compound & space group & case & method & remark & result & experimental value \\
\hline
ZrTiGe2Si2 (100) surface & C2, no. 5 & 4.4 Å thick film & r2SCAN & - & specific surface energy 1.25 J/m^2 & - \\
iseite (Mn2Mo3O8) & - & - & PBE & not the ground state; doubtful: this method may have relaxed the cell to another structure than the given one & D(E) averaged from about 0.4 eV below to about 0.4 eV above E_F 0.217 states/eV per atom; near-E_F spin polarization 30.44 %; maximum site-projected spin moment 4.400 μB & ordered moment = 4.2 μB (for Mn, 2 K, neutron powder diffraction) \\